{"compound": "TlCuHfTe3", "space_group": "Pnma", "method": "HSE06", "calculated minimum direct band gap [eV]": 0.69}
{"compound": "CuCrS2 (copper chromium disulfide)", "space_group": "#156", "method": "r2SCAN+rVV10", "formation energy from the elements [eV/atom]": -0.75}
{"compound": "Sb2Te2S", "space_group": "#160", "system": "temperature: 300, bands: hse06, carriers: holes, doping: 19", "method": "r2SCAN's bands fitted to HSE06's (with spin-orbit coupling)", "E_g used (HSE06+SOC) [eV]": 0.50}
{"compound": "Sc3ZrC2N2", "space_group": "#123", "method": "r2SCAN", "shear modulus of elasticity [GPa]": 140, "Young's modulus (Y) [GPa]": 340}
{"compound": "LaFe3IrSb12", "space_group": "#148", "system": "temperature: 300", "method": "r2SCAN", "LTC in the direction of easiest heat flow at 300 K from the phonon Boltzmann equation at the r2SCAN level [W m-1 K-1]": 3.37, "direction-averaged phonon thermal conductivity of the isotopically pure crystal at 300 K from the Boltzmann transport equation with r2SCAN [W m-1 K-1]": 3.29, "four-phonon (4ph) share of scattering among the phonons responsible for heat transport at 300 K from the Peierls–Boltzmann equation in r2SCAN [%]": 9.0, "phonon MFP at 50% of cumulative κ_L at 300 K from the Boltzmann transport equation with r2SCAN [nm]": 59.1, "aa component of the lattice thermal conductivity tensor at 300 K (BTE with r2SCAN force constants) [W m-1 K-1]": 3.22, "BTE-calculated b-direction phonon thermal conductivity κ_ph at 300 K in r2SCAN [W m-1 K-1]": 3.22}
{"compound": "RuIn2", "space_group": "Fddd", "method": "r2SCAN+rVV10", "calculated density [g/cm3]": 10.14, "energy above the convex hull of competing phases [meV/atom]": 157, "atomization energy per atom [eV/atom]": 4.04, "density of states at the Fermi level [per eV per atom]": 0.05}
{"compound": "FeAlN2", "space_group": "P-4m2", "system": "(100) surface", "method": "r2SCAN", "surface energy per unit area [J m-2]": 2.10}
{"compound": "BeFeSiO4", "space_group": "#148", "method": "r2SCAN+U", "calculated minimum direct band gap [eV]": 2.95}
{"compound": "(OF2)(CF4)", "space_group": "#44", "method": "HSE06+D3", "formation energy from the elements [eV/atom]": -1.23}
{"compound": "CuO (cupric oxide)", "space_group": "#131", "system": "temperature: 300, mass of: O, mass: 4.0", "method": "Boltzmann equation in r2SCAN+U, with O's mass set to 4", "remark": "without scattering by spins", "average lattice thermal conductivity at 300 K (BTE, r2SCAN+U) with the atomic mass of one element changed [W m-1 K-1]": 82.94, "κ_L along the highest-κ_L direction with one element's mass modified (BTE, r²SCAN+U, 300 K) [W m-1 K-1]": 99.89, "lattice thermal conductivity along the least conductive direction at 300 K (BTE, r2SCAN+U, atomic mass of one element modified) [W m-1 K-1]": 49.05, "ratio of highest to lowest directional lattice thermal conductivity at 300 K from the Boltzmann transport equation with r2SCAN+U and a modified atomic mass for one element": 2.04, "directionally averaged lattice thermal conductivity of the isotopically pure crystal at 300 K from the Boltzmann transport equation using r²SCAN+U, with an altered atomic mass for one element [W m-1 K-1]": 91.17, "r²SCAN+U phonon BTE thermal conductivity in the a direction at 300 K with a modified mass for one atomic species [W m-1 K-1]": 99.89}
{"compound": "NaZn9Ga2 (1 1 0)", "space_group": "#141", "method": "r2SCAN", "surface energy per unit area [J m-2]": 0.74}
{"compound": "Co3AlO6", "space_group": "#146", "method": "PBEsol with ACBN0's U's", "mean ACBN0 U_p of the most electronegative anion [eV]": 6.5}
{"compound": "Mg3VS4", "space_group": "#123", "method": "r2SCAN+rVV10", "shear modulus of elasticity [GPa]": 60, "Young's modulus (Y) [GPa]": 147}
{"compound": "Na2BaCaTa4O12", "space_group": "#71", "method": "r2SCAN", "ρ_ph(300 K) along the best-conducting direction (r2SCAN) [micro-ohm cm]": 18.07, "ρ_max/ρ_min over crystal directions in r2SCAN": 1.14, "r2SCAN electron-phonon resistivity at 77 K in the Ziman approximation [micro-ohm cm]": 1.56, "r2SCAN phonon-limited TCR at 300 K [% per K]": 0.471, "τ_Drude (300 K, r2SCAN) [fs]": 19.3, "unscreened plasma frequency ω_p from the r²SCAN functional [eV]": 3.64}
{"compound": "PbS", "space_group": "Pnma", "method": "HSE06+D3", "highest zone-centre vibrational wavenumber from HSE06, excluding the LO shift [cm-1]": 276, "strongest IR line intensity normalized to the sum of all IR intensities, calculated with HSE06 [%]": 42, "HSE06 integrated intensity of the strongest infrared band [km/mol per formula unit]": 689, "HSE06 total integrated infrared absorption intensity per unit volume [km/mol per Å³]": 33.11, "experiment": "PbS (Fm-3m): highest zone-centre phonon = 65.04 cm⁻¹ (300 K, zone-centre TO phonon)"}
{"compound": "NiCu3Be4 (1 1 6)", "space_group": "#139", "system": "NSP calculation", "method": "r2SCAN", "work function Φ [eV]": 4.82}
{"compound": "Cu2Be13Te14", "space_group": "#6", "system": "temperature: 300", "method": "r2SCAN", "c-axis κ_lat at 300 K from first-principles Boltzmann transport (r²SCAN) [W m-1 K-1]": 3.83}
{"compound": "YBi2O3Cl3", "space_group": "#129", "method": "HSE06", "volume per atom [Å³ per atom]": 19.4}
{"compound": "ordered Ge0.875Si0.125", "space_group": "#215", "method": "r2SCAN", "shear modulus of elasticity [GPa]": 57, "Young's modulus (Y) [GPa]": 137}
{"compound": "LiYSi", "space_group": "#194", "method": "PBEsol", "compression modulus [GPa]": 68}
{"compound": "Ag2MgGeTe4", "space_group": "#82", "method": "r2SCAN", "volume per atom [Å³ per atom]": 32.0}
{"compound": "Sc5As4S", "space_group": "#71", "method": "r2SCAN", "ρ(300 K) for 8 nm × 8 nm wire (r2SCAN, SOC-corrected where applicable) [micro-ohm cm]": 36.2, "electron mean free time in the Drude model at 300 K [fs]": 22.1, "phonon contribution to the resistivity at 77 K from Ziman's formula with the r2SCAN functional and any spin-orbit coupling (SOC) correction [micro-ohm cm]": 1.73, "unscreened plasma frequency ω_p from the r²SCAN functional [eV]": 3.51, "temperature coefficient of the phonon-limited resistivity at 300 K (r2SCAN, with any spin-orbit correction) [% per K]": 0.391, "resistivity anisotropy ρ_max/ρ_min (r2SCAN, with any spin-orbit correction)": 1.05}
{"compound": "Be2ScSbO6", "space_group": "R-3", "method": "HSE06", "calculated band gap [eV]": 5.84}
{"compound": "RuRhAl4", "space_group": "#123", "method": "r2SCAN", "calculated band gap [eV]": 0.00}